Within mBJ, Cs2GeSi in C2/c is found to have a calculated mBJ band gap of 2.06 eV.

Within mBJ, orthorhombic Br3CsPb is found to have a calculated mBJ band gap of 4.08 eV.

full-Heusler Ru2SnZr was studied in mBJ, where its calculated mBJ band gap equals 0.00 eV.

Within mBJ, Rb2SbScSe4 in P2/m is found to have a calculated mBJ band gap of 1.69 eV.

Experimentally, BiI (C2/m) has a band gap of 0.14 eV (ARPES on cleaved). Within mBJ, BiI in P2_1/m is found to have a calculated mBJ band gap of 1.31 eV.

Experimentally, NaSbSe2 (Fm-3m) has a band gap of 1.3 eV (298 K, approximate). Within mBJ, NaSbSe2 in Cc is found to have a calculated mBJ band gap of 1.02 eV.

In experiments on AgBiS2 (phase not stated), the optical gap is 0.9 eV (reflectivity). AgBiS2 in Fd-3m was studied in mBJ, where its calculated mBJ band gap equals 1.47 eV.

Within mBJ, Ba2PdI4 in P4/mmm is found to have a calculated mBJ band gap of 0.00 eV.